Calculated properties

r2SCAN predicts that Y3SiO (Pnma) has a volume per atom of 20.8 Å^3/atom.

r2SCAN predicts that Ra2YReO6 (Fm-3m, No. 225) has a volume per atom of 15.2 Å^3/atom.

r2SCAN predicts that BiTaW2O10 (Amm2, No. 38) has a volume per atom of 13.5 Å^3/atom.

r2SCAN gives Ni2Pd2Pt5 (C2/m, No. 12) a volume per atom of 14.4 Å^3/atom.

r2SCAN predicts that MnPt2Au6 (C2/m) has a volume per atom of 16.7 Å^3/atom.

r2SCAN+rVV10 predicts that Tl3Mn2PaSe6 (C2/m, No. 12) has a volume per atom of 26.1 Å^3/atom.

r2SCAN+rVV10 predicts that C17H10F4N2 (P-1, No. 2) has a volume per atom of 9.4 Å^3/atom.

r2SCAN gives Li2AgHgF8 (P-1) a volume per atom of 12.6 Å^3/atom.

r2SCAN+rVV10 predicts that SnCl4·2H2O (Pbcn, No. 60) has a volume per atom of 16.3 Å^3/atom.

r2SCAN+rVV10 gives C6H7ClO4S (P212121, No. 19) a volume per atom of 10.1 Å^3/atom. Experiment gives C6H7ClO4S (P212121) a volume of 10.61 Å³/atom (100 K, diffraction).

r2SCAN predicts that LaInAl (Pnma) has a volume per atom of 26.2 Å^3/atom.

r2SCAN predicts that Mg15Zn (P-6m2) has a volume per atom of 21.9 Å^3/atom.

r2SCAN predicts that SrMg5In2 (Immm, No. 71) has a volume per atom of 26.7 Å^3/atom.

r2SCAN gives Mg13In3 (Amm2, No. 38) a volume per atom of 22.7 Å^3/atom.

r2SCAN gives Nb11W5 (Pm-3m, No. 221) a volume per atom of 17.2 Å^3/atom.

r2SCAN predicts that USF (P4/nmm, No. 129) has a volume per atom of 18.1 Å^3/atom.

r2SCAN predicts that Zr4Pd7Ga6 (Im-3m) has a volume per atom of 16.6 Å^3/atom.

r2SCAN+rVV10 predicts that FrGdZnS3 (Cmcm, No. 63) has a volume per atom of 27.8 Å^3/atom.

r2SCAN+rVV10 gives TlMnSbTe3 (P21/m) a volume per atom of 33.1 Å^3/atom.

r2SCAN predicts that ScZr2NiCu2Al3 (Amm2, No. 38) has a volume per atom of 16.3 Å^3/atom.

r2SCAN+rVV10 predicts that K2PbPuSe4 (P2/m, No. 10) has a volume per atom of 30.3 Å^3/atom.

r2SCAN predicts that Fe2Pd9Zn (P4/mmm, No. 123) has a volume per atom of 14.4 Å^3/atom.

r2SCAN+rVV10 gives Cs2U2NpSe6 (C2/m, No. 12) a volume per atom of 36.1 Å^3/atom.

r2SCAN gives CaLaMg (P4/nmm) a volume per atom of 34.4 Å^3/atom.